According to revPBE, Fe3Co2Mn (P-3m1, no. 164) has a net magnetic moment of 2.12 μB/atom.
According to rVV10, Pt2Al3 (P-3m1, no. 164) (at 16 GPa) has a density of states within about 0.2 eV of the Fermi level of 0.165 states/eV per atom.
At the PET-OMat-S (machine-learned potential) level, AgAl7 (P-6m2, no. 187) shows a volume of 16.6 Å³/atom.
According to PBEsol, IrPtCoAl3 (P4mm, no. 99) (remark: doubtful: the average over energy may be far from the value at the Fermi level itself, and can even change the other way) has a density of states within about 0.2 eV of the Fermi level of 0.367 states/eV per atom.
According to SevenNet-l3i5 (machine-learned potential), LiPb2ReO6 (Fm-3m, no. 225) has a shear modulus (Hill average) of 23.81 GPa, a Young's modulus (Hill average) of 64.84 GPa, an elastic constant C11 of 94.42 GPa, an elastic constant C12 of 69.77 GPa and an elastic constant C44 of 36.94 GPa.
According to PBEsol, CaPbAl4Te8 (P422, no. 89) (remark: doubtful: it includes the strain energy of another functional's geometry) has a formation energy of -0.56 eV/atom.
Experiment gives ZrSiO4 (I41/amd) a volume of 10.90 Å³/atom (diffraction). At the rigid-ion Morse (force field) level, ZrSiO4 (I41md) shows a volume of 10.7 Å³/atom.
According to PBE0@PBE, tetragonal BaO2 (I4/mmm) (-1.6% biaxial strain in the (100) plane) has a calculated band gap of 4.57 eV.
Measurements on CuCr2O4 (I41/amd) find a volume of 10.13 Å³/atom (295 K, diffraction). According to MACE-MPA-0 (machine-learned potential), CuCr2O4 (Fd-3m, no. 227) has a volume of 10.6 Å³/atom.
At the WC level, Fe3Co3Si2 (R3m, no. 160) (-3% biaxial strain in the (0001) plane) (remark: doubtful) shows a density of states within about 0.2 eV of the Fermi level of 0.547 states/eV per atom and a spin polarisation near the Fermi level of -20.68 %.
As measured, unstrained NbAs (I41md) has a volume of 17.39 Å³/atom (diffraction). According to PBE, NbAs (I41md, no. 109) (+2.4% biaxial strain in the (001) plane) has a volume of 18.2 Å³/atom.
According to PBE, Sn3Si4C5Ge2 (Cm) has a formation energy of 0.40 eV/atom.
According to PBEsol, Cu2InAlO4 (P-6m2) (+2% uniaxial strain along [0001], other dimensions held) (remark: doubtful) has an energy relative to the unstrained cell of 6.086 meV/atom.
At the SCAN level, In2GaAs3 (P63mc, no. 186) (remark: doubtful: it includes the strain energy of another functional's geometry) shows a formation energy of -0.30 eV/atom.
At the PBEsol level, a two-dimensional structure of VTe2 (remark: without LO-TO splitting) shows a highest zone-center phonon frequency of 300 cm-1.
At the SevenNet-l3i5 (machine-learned potential) level, RuCo2TiSi8 (P4/mmm, no. 123) shows a shear modulus (Hill average) of 33.81 GPa, a Young's modulus (Hill average) of 94.05 GPa, an elastic constant C11 of 203.7 GPa, an elastic constant C12 of 92.01 GPa, an elastic constant C13 of 126.1 GPa and an elastic constant C33 of 199.6 GPa.
According to r2SCAN, MnRuCo2Pb2 (P-3m1, no. 164) (+1.5% uniaxial strain along [1-100], other dimensions held) has a net magnetic moment of 1.06 μB/atom.
According to GFN1-xTB (tight binding), WMo2ReS8 (Pmm2, no. 25) (-0.75% uniaxial strain along [001]) (remark: doubtful: the average over energy may be far from the value at the Fermi level itself, and can even change the other way) has a density of states within about 0.4 eV of the Fermi level of 0.234 states/eV per atom.
According to PBEsol, MgZn2O3 (I-4m2, no. 119) (+2.4% biaxial strain in the (001) plane) has a lattice constant a of 3.315 Å, a lattice constant c of 12.98 Å, a density of 4.728 g/cm³, a mean distance to the nearest neighbour of 1.978 Å, a shortest distance from Zn to its first shell of neighbours of 1.980 Å and a longest distance from Zn to its first shell of neighbours of 1.982 Å.
At the PBEsol level, FePtNi6 (Pmm2) (+1% biaxial strain in the (010) plane) shows a density of states within about 0.2 eV of the Fermi level of 1.270 states/eV per atom, a spin polarisation near the Fermi level of -69.88 %, a largest spin moment on one atom of 2.881 μB, an energy relative to the unstrained cell of 2.407 meV/atom and a mean in-plane stress, positive in tension of 3.668 GPa.
At the PBEsol level, Cu3Au-type Pt3Sn shows a lowest optical phonon at the zone centre (negative if imaginary) of 90.80 cm⁻¹.
According to PBEsol, Hf3TiVN5 (Imm2, no. 44) (+2% uniaxial strain along [010], other dimensions held) (remark: doubtful) has a calculated band gap of 0.00 eV.
According to PBE+rVV10L, VTaSe4 (P-6m2, no. 187) (-1.6% biaxial strain in the (0001) plane) has a calculated band gap of 0.00 eV.
At the TPSS level, ordered VW0.5Mo0.5Te4 (Pmm2, no. 25) (+1.5% biaxial strain in the (010) plane) (remark: doubtful) shows a density of states within about 0.4 eV of the Fermi level of 0.526 states/eV per atom.